| Crystal | System | Functional | Remark | Result | expt. |
|---|---|---|---|---|---|
| O'3-NaNiO<sub>2</sub> | - | DFT-r2SCAN | - | density of states within about 0.4 eV of the Fermi level 0.102 states/eV per atom; spin polarisation near the Fermi level 99.12 %; largest spin moment on one atom 0.833 μB | ordered moment 1 μB (monoclinic Jahn-Teller distorted layered structure, powder, for Ni, neutron diffraction) |
| BaHf<sub>2</sub>Se<sub>12</sub>Sr | ultrathin sheet | MS2 | doubtful | density of states within about 0.4 eV of the Fermi level 0.295 states/eV per atom | - |